When MgSe (F-43m) is measured, the band gap is 4.05 eV (zinc blende, 300 K). G0W0 with spin-orbit coupling predicts that zinc-blende MgSe has a calculated band gap Eg of 4.5 eV. DFT-r2SCAN gives Y3PdGe3 [Imm2] a calculated band gap Eg of 0.0 eV. DFT-HSE06 gives Ba2HoCl7 [P21/c] (remark: 4f levels left out) a calculated band gap Eg of 6.3 eV. r2SCAN+U predicts that La2FeO5 [Pnma] has a calculated band gap Eg of 0.0 eV. In experiments on Ba2NiWO6 (Fm-3m), the band gap is 3.2 eV (powder, UV-visible diffuse reflectance). DFT-HSE06 gives Ba2NiWO6 [Fm-3m, no. 225] a calculated band gap Eg of 4.6 eV. In the lab, BaZn2As2 (tetragonal ThCr2Si2-type (beta), I4/mmm) shows a band gap of 0.23 eV (ceramic, four-probe dc conductivity). DFT-HSE06 predicts that BaZn2As2 [P-3m1, no. 164] has a calculated band gap Eg of 0.9 eV. DFT-HSE06 gives GaNbO3 [R-3, no. 148] a calculated band gap Eg of 1.6 eV. HSE06 with spin-orbit coupling gives NbS2Br2 [C2/m, no. 12] a calculated band gap Eg of 2.3 eV. DFT-HSE06 predicts that SrZrSe3 [Pnma, no. 62] has a calculated band gap Eg of 0.8 eV. an optimally tuned hybrid with spin-orbit coupling predicts that MgCdZn2Se4 [I-4] has a calculated band gap Eg of 3.0 eV. DFT-r2SCAN gives Sm4RhCu3 [Pmm2, no. 25] (remark: 4f levels left out) a calculated band gap Eg of 0.0 eV. r2SCAN+rVV10 gives Ge3TeSe2 [C2/m, no. 12] a calculated band gap Eg of 0.0 eV. DFT-HSE06 predicts that BaGe4O9 [C2, no. 5] has a calculated band gap Eg of 4.9 eV. DFT-HSE06 gives La24Ti11SnO60 [Pm, no. 6] a calculated band gap Eg of 5.1 eV. DFT-r2SCAN predicts that Mg2Pt2Ga [Immm, no. 71] has a calculated band gap Eg of 0.0 eV. r2SCAN+rVV10 gives Pd4S [P-42_1c, no. 114] a calculated band gap Eg of 0.0 eV. DD-r2SCANH with spin-orbit coupling predicts that Ag2ZnAlF7 weberite has a calculated band gap Eg of 6.5 eV. DFT-HSE06 gives Sr2MnTeO6 [P21/c] a calculated band gap Eg of 2.3 eV. In experiments on Ag1.5Cu1.5PS4 (alloy, Pmn21), the band gap is 2.37 eV (diffuse reflectance). DD-RSH-CAM with spin-orbit coupling gives Ag3Cu3P2S8 [P1, no. 1] a calculated band gap Eg of 2.8 eV. DFT-r2SCAN gives cristobalite-type PON [I2_12_12_1, no. 24] a calculated band gap Eg of 5.8 eV. DFT-HSE06 predicts that Cs24Pr8BiSb15O48 [P3m1, no. 156] (remark: 4f levels left out) has a calculated band gap Eg of 3.9 eV. DFT-HSE06 predicts that AgSbS [Pnma] has a calculated band gap Eg of 0.8 eV. DFT-r2SCAN gives La2Al2Ge [Cmcm, no. 63] a calculated band gap Eg of 0.0 eV. DFT-r2SCAN predicts that Ca2(O2)F2 [Cmce, no. 64] has a calculated band gap Eg of 3.9 eV. DFT-r2SCAN gives Ho3TlN [Pm-3m, no. 221] (remark: 4f levels left out) a calculated band gap Eg of 0.0 eV. As measured, TiO2 (I41/amd) has a band gap of 3.2 eV (anatase, bulk). r2SCANh predicts that anatase TiO2 [I4_1/amd, no. 141] has a calculated band gap Eg of 3.4 eV. DFT-HSE06 predicts that BaNdEuNbO6 [P-1, no. 2] (remark: 4f levels left out) has a calculated band gap Eg of 1.7 eV. r2SCAN+rVV10 gives half-Heusler YbPtSb a calculated band gap Eg of 0.0 eV. r2SCANh predicts that Cs3In2I7 [I4/mmm, no. 139] has a calculated band gap Eg of 0.0 eV. r2SCAN+U predicts that orthorhombic perovskite HoGaO3 (remark: 4f levels left out) has a calculated band gap Eg of 4.8 eV. DFT-HSE06 predicts that half-Heusler NbCoSb [F-43m] has a calculated band gap Eg of 0.0 eV. DFT-HSE06 predicts that KLaZrO4 [P4/nmm, no. 129] has a calculated band gap Eg of 5.1 eV.